DFT results

Ti3GeO (space group #63) by r²SCAN -> D_calc 5.79 g/cm3, energy relative to the most stable decomposition products 6 meV per atom, cohesive energy of the solid 5.70 eV/atom, density of states at the Fermi level 0.46 per eV per atom
AgZn2InS4 (space group #82), temperature: 600, bands: hse06, carriers: electrons, doping: 19 by strained cells' stresses (r2SCAN) -> AMSET input longitudinal modulus 102 GPa
kagome iron monostannide (space group #191) by r²SCAN -> magnetization M 1.20 μB/atom
HfCo2Si2 (space group #139), (116) face, spin-unpolarized by r²SCAN -> WF 4.40 eV
Pb2Lu2O7 (space group #227) by r²SCAN -> phonon thermal conductivity κ_ph in the direction where it is highest, from the Boltzmann equation with r2SCAN at 300 K 2.72 W/m-K
BaW2O6 (space group #12) by HSE -> magnetization M 0.00 μB/atom
BeInGaSe4 (space group #82) by r2SCAN+rVV10 -> theoretical energy band gap 2.03 eV
ullmannite-type BiIrSe by r²SCAN -> shear modulus G 76 GPa, modulus of elasticity 191 GPa
half-Heusler HoPtSb, gap: own by r2SCAN+rVV10, with independent particles -> thickness giving an optical density (OD) of 3 at a wavelength of 193 nm 43 nm, n (film, λ = 193 nm) 2.32, extinction coefficient k of the film at 193 nm 2.40
Li2HgGeO4 (space group #121) by strained cells' levels (r2SCAN, without spin-orbit coupling) -> electron deformation potential 2.2 eV
Mg4VO5 (space group #87) by Boltzmann equation in r2SCAN+U (remark: without scattering by spins) -> lattice thermal conductivity along the least conductive direction at 300 K (BTE, r2SCAN+U) 33.13 W/m-K, mean phonon thermal conductivity κ_ph at 300 K calculated using r2SCAN with a Hubbard U correction 33.6 W/m-K
Rb2GeS3 (space group #12) by r2SCAN+rVV10 -> E_f -1.12 eV/atom
BaGa2B2O7 (space group Cmcm) by HSE -> magnetization M 0.00 μB/atom
ordered Mg0.2Hg0.8Te (space group #119) by HSE -> theoretical minimum direct band gap 0.44 eV, theoretical E_gap with SO coupling 0.15 eV, D_calc 6.95 g/cm3, energy relative to the most stable decomposition products 5 meV per atom
Ag3Pb2Cl7 (space group #8), (201) face by r2SCAN+rVV10 -> surface energy per unit area 0.40 J/m²
AgAsSe2 (space group R-3m) by r2SCAN+rVV10 -> atomic volume 21.1 Å3/atom; vs experimental value: volume 22.54 Å³/atom (diffraction)
gamma-CuI (space group F-43m) by r2SCAN+rVV10 -> shear modulus G 15 GPa, modulus of elasticity 42 GPa
clinopyroxene magnesium metagermanate (space group #15) by r²SCAN -> E_f -2.35 eV/atom; vs experimental value: MgGeO3 (phase not stated): formation enthalpy -1208.3 kJ/mol (298 K)
LiCrMo2O8 (space group #2) by r2SCAN+U -> min. optical phonon freq. 76 1/cm
Cu2GaAlO4 (space group P-3m1) by r²SCAN -> shear modulus G 76 GPa, modulus of elasticity 200 GPa
Au2(SeO3)2(SeO4) (space group #36) by DD-r2SCANH with spin-orbit coupling -> offset of the lowest direct gap above the band gap computed with DD-r²SCANH 0.13 eV
Nb3NiSi3 (space group #12) by r²SCAN -> E_f -0.69 eV/atom
ZnBeTe2 (space group #115) by HSE -> largest principal value of the lattice thermal conductivity tensor at 300 K (HSE06, phonon BTE) 21.60 W/m-K
K3Ta7O19 (space group #176) by r2SCAN+rVV10 -> atomic volume 12.3 Å3/atom
actinium phosphide (AcP) (space group #225), temperature: 300, mass of: P, mass: 74.9 by Boltzmann equation in PET-OMat, on a structure that the potential relaxed and DFT didn't, with P's mass set to 74.9 -> coherence fraction κ_C/κ_L at 300 K (MLIP, BTE, one element's mass changed) 0.00 %, Γ_4ph/Γ_total of heat-carrying modes (300 K, MLIP-based BTE, modified mass for one element) 14.0 %, Λ_50 at 300 K (phonon BTE, MLIP, mass of one element changed) 36.6 nm, κ_L along a at 300 K (MLIP + BTE, one element's mass changed) 9.39 W/m-K, BTE-calculated LTC along the b axis at 300 K using a machine-learned force field with one element assigned a different mass 9.39 W/m-K, MLIP-based κ_ph parallel to c at 300 K from the Peierls–Boltzmann equation, with one element assigned a different atomic mass 9.39 W/m-K
Mg2Te3O8 (space group #15), wavelength: 248, thickness: 2000, diameter: 80, bias: 5, gap: HSE06, bands: semilocal, shift: 0.3 by AMSET (on r2SCAN's bands) (remark: with an input set by hand) -> μ_e in the photodiode 4.2 cm2/V·s, μ_h (photodiode) 6.5 cm2/V·s
LiCa3OsO6 (space group #167) by HSE06 with independent particles, at long wavelengths -> long-wavelength birefringence in the independent-particle approximation with HSE06 bands 0.019, independent-particle refractive index n(λ → ∞) from the HSE06 band structure 2.03
CaIn2P2 (space group #194), gap: HSE06 by r2SCAN+rVV10 with the gap of HSE06, with independent particles -> thickness giving an optical density (OD) of 3 at a wavelength of 193 nm 45 nm, n (film, λ = 193 nm) 1.21, extinction coefficient k of the film at 193 nm 2.46
SrPtCd (space group #62) by r2SCAN, from the Fermi surface -> directionally averaged Drude plasma energy 3.98 eV
ordered In0.5Al0.5Sb (space group #160) by r²SCAN -> E_f -0.24 eV/atom
MgFe2O4 (space group Fd-3m) by r²SCAN -> magnetization M 0.00 μB/atom; vs experimental value: saturation moment per atom 0.157 μB (spinel, 0 K)
RbCuHfSe3 (space group #11) by r2SCAN's bands fitted to HSE06's (with spin-orbit coupling) -> E_g used (HSE06+SOC) 1.14 eV